Calculations on monoclinic TaVMoO8 in Cm ((100) plane strained biaxially by -4.5%) with r²SCAN yield a maximum first-shell bond length around molybdenum of 2.069 Å and a perpendicular strain ε⊥ along the (100) normal of 3.638 %.

With GGA-PBEsol, we obtain for Sr2HfSnO6 in I4/m (remark: without LO-TO splitting) a highest phonon wavenumber at q = 0 (without LO–TO splitting) of 787 cm⁻¹.

Calculations on rock-salt yttrium nitride in Fm-3m (+1.6% strain along the [110] axis, no transverse cell relaxation) with GGA-PBE yield an E(ε) − E(0) of 3.380 meV/atom and an axial stress under uniaxial loading (tensile positive) of 4.974 GPa.

Calculations on orthorhombic TeGeO4 in Cmmm with r2SCAN+rVV10 yield a directionally averaged hole effective mass (harmonic mean) of 0.565 m0.

With GGA-PBE, we obtain for orthorhombic SnSi2O6 in C222 a maximum first-shell bond length around tin of 1.944 Å.

As measured, unstrained LiF (NaCl structure, Fm-3m) has a band gap of 13.6 eV. Calculations on LiF in Fm-3m (+0.5% biaxial strain in the (001) plane) with HSE06@PBE yield a computed direct band gap of 10.98 eV.

With PET-OMat-S (machine-learned potential), we obtain for tetragonal LaNi2GaSi in I4mm (remark: without LO-TO splitting) a highest phonon wavenumber at q = 0 (without LO–TO splitting) of 336 cm⁻¹.

With r2SCAN+rVV10, we obtain for 1T-tantalum disulfide in P-3m1 (remark: doubtful: it includes the strain energy of another functional's geometry) a relative energy vs. the 2H polytype of 17.88 meV/atom.

Calculations on rhombohedral sodium bismuth fluoride in R-3m with LDA yield a volume of 14.1 Å3/atom.

Calculations on HgPbO3 in R32 with GGA-PBE yield a volume of 15.3 Å3/atom.

Calculations on orthorhombic CsAgO in Cmcm with GGA-PBEsol yield a polycrystalline shear wave velocity of 0.933 km s⁻¹ and a Debye temperature from elastic constants of 102.3 K.

With MACE-MPA-0 (machine-learned potential), we obtain for InGaO3 II (remark: without LO-TO splitting) a highest phonon wavenumber at q = 0 (without LO–TO splitting) of 615 cm⁻¹.

With GGA-PBE, we obtain for hexagonal PdCo3 in P-6m2 a volume of 12.2 Å3/atom.

With SevenNet-l3i5+D3(BJ) (machine-learned potential), we obtain for rhombohedral YSc2In2N5 in R3m an elastic tensor component C44 of 96.16 GPa.

In the lab, CoSi (P213) shows a density of 6.57 g/cm³. Calculations on cubic cobalt monosilicide in Fm-3m with GGA-PBEsol yield a ρ_calc of 5.899 g/cc, an average nearest-neighbor distance of 2.305 Å, an a-axis lattice constant of 4.610 Å and a shortest Co nearest-neighbor distance of 2.305 Å.

In the lab, NbAs (I41md) shows a highest zone-centre phonon of 268 cm⁻¹ (at room temperature, by Raman spectroscopy, on a single crystal). Calculations on NbAs in I41md (+3.6% uniaxial strain along [001]) with GGA-PBE (remark: doubtful: the k-mesh, or the interpolation on it, may be too coarse; without LO-TO splitting) yield a highest phonon wavenumber at q = 0 (without LO–TO splitting) of 261 cm⁻¹.

With GGA-PBEsol, we obtain for tetragonal HfTa2Nb2N5 in I4mm a DOS within ~0.2 eV of EF of 0.356 states/eV per atom.

With AM05, we obtain for cubic cesium silver indium bromide a volume of 33.2 Å3/atom.

With GGA-PBE, we obtain for trigonal ZrWC in P3m1 a volume of 14.4 Å3/atom.

With GGA-PBEsol, we obtain for trigonal Ba2HfVS6 in P-3m1 a net spin moment of 0.04 μ_B/atom.

Calculations on AlIn3P4 in P-43m (+2% uniaxial strain along [110]) with r²SCAN yield a lowest Γ-point phonon frequency excluding acoustic modes (imaginary reported as negative) of 70.73 cm⁻¹, a one-third of the trace of the high-frequency dielectric tensor of 9.008 and an orientationally averaged refractive index in the long-wavelength limit of 3.001.

Calculations on ZrGe2SiO8 in C2 with rigid-ion Morse (force field) yield a volume of 19.4 Å3/atom.

With GGA-PBEsol, we obtain for hexagonal HfMn6Ga6 in P6/mmm (fixed HfMn6Sn6 cell) an average nearest-neighbor distance of 2.668 Å and an average distance from the Ga site to its first coordination shell of 2.906 Å.

Calculations on monoclinic SnGe2Si3N8 in C2 ((001) plane strained biaxially by -2%) with HSE06@PBE yield a computed Eg of 3.75 eV.

With r2SCAN+D3(BJ), we obtain for tetragonal ZnSnO2 in P4mm (remark: doubtful) a directionally averaged hole effective mass (harmonic mean) of 0.875 m0.

Calculations on trigonal PbSiGe2 in P3m1 with GGA-PBE yield a volume of 27.1 Å3/atom.

Calculations on Hf5Se6Te4 in P3m1 with rev-vdW-DF2 yield an a-axis lattice constant of 3.799 Å, a cell length c of 32.12 Å, a ρ_calc of 7.762 g/cc and an average nearest-neighbor distance of 2.743 Å.

Calculations on monoclinic HfTi2N3 in P2/m with GGA-PBE yield an a-axis lattice constant of 5.345 Å, a b of 3.089 Å, a cell length c of 7.543 Å, a ρ_calc of 8.432 g/cc, an average nearest-neighbor distance of 2.159 Å and a lattice angle β of the conventional cell of 90.08 °.

With GGA-PBEsol, we obtain for orthorhombic FeCoPdNi in Pmmm (+3% biaxial (100) strain at constant perpendicular cell length) an average nearest-neighbor distance of 2.563 Å, a min. Ni–1NN distance of 2.563 Å and a maximum first-shell bond length around nickel of 2.648 Å.

Calculations on monoclinic SrMn2O4 in C2/c (+0.5% axial strain in the [100] direction) with GGA-PBE yield a volume of 12.7 Å3/atom.

Calculations on Cd3HgZn2Te6 in P3m1 with PET-MAD-S 1.6 (machine-learned potential) yield a volume of 33.0 Å3/atom.

With GGA-PBE, we obtain for trigonal ScInN2 in P3m1 ((0001) plane strained biaxially by -0.75%) a volume of 15.3 Å3/atom.